crystal  space group  case  theory  remark  result  lab value
orthorhombic NbRh2Co  Ama2  -  r2SCAN  -  elastic Debye temperature θ_D 481.2 K  -
Hf3Ta2WN6  P3m1  +3% uniaxial strain along [11-20]  PBEsol  -  computed E_gap 0.00 eV  -
tetragonal Ti5In4Ge  P4/mmm  -  WC  -  density of electronic states g(E) within roughly 0.2 eV on either side of the Fermi level 0.791 states/eV per atom  -
tetragonal CaCdGa3  I-4m2  -  PET-MAD-S 1.6 (machine-learned potential)  -  single-crystal elastic constant C44 26.55 GPa; Poisson's ratio (Hill) 0.279; aggregate compressional wave velocity V_P 4.024 km s⁻¹; transverse sound velocity v_t of the polycrystalline aggregate 2.228 km s⁻¹; elastic Debye temperature θ_D 268.4 K  -
Ru5CoNi2  I4/mmm  -  r2SCAN+SOC  -  magnetic moment 0.29 μB/atom  -
VSnTeS2Se  Cm  on the lattice of NbSnTeS2Se  HSE03  -  magnetic moment 0.23 μB/atom  -
trigonal Ba6NiCu  P-31c  -  BEEF-vdW  -  ΔH_f -0.04 eV per atom  -
gray As  R-3m  uniaxial ε_[1-100] = +2%, ε_⊥ = 0  PET-OMAD-S+D3(BJ) (machine-learned potential)  doubtful: it relaxed to a cell whose proportions differ from the given one's by over 8%; without LO-TO splitting  top zone-centre optical mode 227 cm-1  unstrained As (R-3m): highest zone-centre phonon = 255.7 cm⁻¹ (single crystal, Raman scattering at room temperature)
orthorhombic Nb2Co2Al  Immm  -  PBEsol  -  elastic Debye temperature θ_D 386.2 K  -
C16H24B2P2  P-1  at 1 GPa  r2SCAN+D3(BJ)  -  CBM effective mass 2.19 m_e  -
trigonal Mg4SnSiO8  P3m1  uniaxial strain ε = +1% along [1-100]  LDA  -  CBM effective mass 0.42 m_e  -
tetragonal CoPtPdNi5  P4/mmm  -  PBEsol  -  D_calc 11.68 g/cm^3; nearest-neighbor distance averaged over all atoms 2.470 Å; lattice constant a 3.668 Å; lattice parameter c 6.908 Å; mean distance d_avg of the 12 nearest atoms from the Co site 2.484 Å  -
monoclinic Fe6PtPd  Cm  -  optPBE-vdW  doubtful: it includes the strain energy of another functional's geometry  ΔH_f 0.03 eV per atom  -
monoclinic Hf6C3N  C2  -  PET-OMAD-S (machine-learned potential)  -  ΔH_f -1.06 eV per atom  -
hexagonal MgZrTe2  P63/mmc  -  r2SCAN  -  computed lowest direct band-gap energy E_dir 0.595 eV  -
CdZn3Se4  I-42m  -  PET-MAD-S 1.6 (machine-learned potential)  -  V/N 24.1 Å^3/atom  -